DFT results

crystal	space group	case	functional	remark	result	observed
YO	F-43m	+2% biaxial strain in (110), no Poisson relaxation	PBEsol	-	density of states N(E) averaged over approximately E<sub>F</sub> ± 0.2 eV 0.805 states/eV per atom; mean Fermi velocity ⟨v<sub>F</sub>⟩ 3.797 10⁵ m/s; energy difference ΔE with respect to the unstrained lattice 10.86 meV per atom; mean in-plane stress σ<sub>∥</sub> (positive = tensile) 4.884 GPa	-
Pd	Fm-3m	-	AM05	-	density of states N(E) averaged over approximately E<sub>F</sub> ± 0.2 eV 2.150 states/eV per atom; mean Fermi velocity ⟨v<sub>F</sub>⟩ 2.899 10⁵ m/s	-
CuCoNi	I4mm	-	PBEsol	-	density of states N(E) averaged over approximately E<sub>F</sub> ± 0.2 eV 0.888 states/eV per atom; mean Fermi velocity ⟨v<sub>F</sub>⟩ 3.194 10⁵ m/s; spin polarization near the Fermi level -64.23 %; maximum spin magnetic moment on a single atom 1.628 μ_B; direction-averaged Drude plasma frequency 6.108 eV; in-plane Drude plasma frequency 6.234 eV	-
TiPtSe<sub>4</sub>	P-3m1	+2% biaxial strain parallel to (0001)	GFN1-xTB (tight binding)	doubtful: it relaxed to a cell whose proportions differ from the given one's by over 8%	density of states N(E) averaged over approximately E<sub>F</sub> ± 0.2 eV 0.873 states/eV per atom; energy difference ΔE with respect to the unstrained lattice 5.478 meV per atom; mean in-plane stress σ<sub>∥</sub> (positive = tensile) 2.117 GPa	-
Pt	Im-3m	-	revPBE	-	density of states N(E) averaged over approximately E<sub>F</sub> ± 0.2 eV 1.015 states/eV per atom; mean Fermi velocity ⟨v<sub>F</sub>⟩ 6.561 10⁵ m/s	-
TaNb3C2N2	Pmm2	+1.5% biaxial strain in the (001) plane	WC	-	density of states N(E) averaged over approximately E<sub>F</sub> ± 0.2 eV 0.570 states/eV per atom	-
PtPdGeSi	Pmn2<sub>1</sub>	ε_[001] = +1%, uniaxial	PBE	-	density of states N(E) averaged over approximately E<sub>F</sub> ± 0.2 eV 0.251 states/eV per atom; energy difference ΔE with respect to the unstrained lattice 0.658 meV per atom; axial stress under uniaxial loading (tensile positive) 1.310 GPa	-
GaInB<sub>2</sub>N<sub>4</sub>	P3m1	-	rev-vdW-DF2	-	density of states N(E) averaged over approximately E<sub>F</sub> ± 0.2 eV 0.566 states/eV per atom	-
YPt3B	R-3m	-	PBEsol	-	density of states N(E) averaged over approximately E<sub>F</sub> ± 0.2 eV 0.465 states/eV per atom; G<sub>VRH</sub> 43.94 GPa; Young's modulus E in the Hill approximation 122.5 GPa; Poisson's ratio ν<sub>H</sub> in the Hill approximation 0.394; isotropic aggregate V<sub>P</sub> 4.174 km/s; polycrystalline shear wave velocity 1.744 km/s	-
In<sub>2</sub>GaNAs<sub>2</sub>	Imm2	-	PW91	-	density of states N(E) averaged over approximately E<sub>F</sub> ± 0.2 eV 0.080 states/eV per atom	-
TiTaSiGe	Pmmm	-	PBEsol	-	density of states N(E) averaged over approximately E<sub>F</sub> ± 0.2 eV 0.480 states/eV per atom	-
TiCoNiAl	P4mm	-	PBE	-	density of states N(E) averaged over approximately E<sub>F</sub> ± 0.2 eV 0.799 states/eV per atom; mean Fermi velocity ⟨v<sub>F</sub>⟩ 2.666 10⁵ m/s; spin polarization near the Fermi level 8.29 %; maximum spin magnetic moment on a single atom 0.714 μ_B	-
rutile NbO<sub>2</sub>	-	-	r²SCAN	-	density of states N(E) averaged over approximately E<sub>F</sub> ± 0.2 eV 0.455 states/eV per atom	-
CaAg	Cmcm	-0.5% biaxial strain in the (001) plane	r²SCAN	-	density of states N(E) averaged over approximately E<sub>F</sub> ± 0.2 eV 0.562 states/eV per atom; mean Fermi velocity ⟨v<sub>F</sub>⟩ 5.889 10⁵ m/s; energy difference ΔE with respect to the unstrained lattice 0.290 meV per atom; mean in-plane stress σ<sub>∥</sub> (positive = tensile) -0.278 GPa	-
LaPd2P2	I4/mmm	-	revTPSS	-	density of states N(E) averaged over approximately E<sub>F</sub> ± 0.2 eV 0.297 states/eV per atom	-
CoNi<sub>2</sub>Cu	P-6m2	lattice fixed to that of CoAg<sub>2</sub>Cu	r²SCAN	-	density of states N(E) averaged over approximately E<sub>F</sub> ± 0.2 eV 1.224 states/eV per atom; mean Fermi velocity ⟨v<sub>F</sub>⟩ 3.066 10⁵ m/s; spin polarization near the Fermi level -72.45 %; maximum spin magnetic moment on a single atom 2.159 μ_B	-
CdAuAlSe<sub>4</sub>	R3m	-	PBEsol	-	density of states N(E) averaged over approximately E<sub>F</sub> ± 0.2 eV 0.361 states/eV per atom	-
TiMoCN	P3m1	ε_[1-100] = +1%, uniaxial	LDA	-	density of states N(E) averaged over approximately E<sub>F</sub> ± 0.2 eV 0.375 states/eV per atom	-
RuPd	R-3m	-	LDA	-	density of states N(E) averaged over approximately E<sub>F</sub> ± 0.2 eV 1.392 states/eV per atom; mean Fermi velocity ⟨v<sub>F</sub>⟩ 3.887 10⁵ m/s	-
PdSe	P6<sub>3</sub>/mmc	-	r²SCAN	-	density of states N(E) averaged over approximately E<sub>F</sub> ± 0.2 eV 0.444 states/eV per atom; mean Fermi velocity ⟨v<sub>F</sub>⟩ 4.627 10⁵ m/s	-
ordered HfGe<sub>0.5</sub>Sn<sub>0.5</sub>	P3m1	lattice fixed to that of Pb<sub>2</sub>GeSn	revTPSS	-	density of states N(E) averaged over approximately E<sub>F</sub> ± 0.2 eV 1.536 states/eV per atom; mean Fermi velocity ⟨v<sub>F</sub>⟩ 2.431 10⁵ m/s	-
TiSi<sub>2</sub>	Fm-3m	-	PBEsol	-	density of states N(E) averaged over approximately E<sub>F</sub> ± 0.2 eV 1.078 states/eV per atom; mean Fermi velocity ⟨v<sub>F</sub>⟩ 3.508 10⁵ m/s	-
ZrGa<sub>2</sub>	Fddd	-	PBEsol	-	density of states N(E) averaged over approximately E<sub>F</sub> ± 0.2 eV 0.735 states/eV per atom	-
CuFe	P-6m2	-	PBE	-	density of states N(E) averaged over approximately E<sub>F</sub> ± 0.2 eV 0.785 states/eV per atom; mean Fermi velocity ⟨v<sub>F</sub>⟩ 3.817 10⁵ m/s; spin polarization near the Fermi level -31.22 %; maximum spin magnetic moment on a single atom 2.263 μ_B	Fe0.5Cu0.5 (alloy, Fm-3m): ordered moment = 2.35 μB (for Fe, low-temperature saturation magnetization)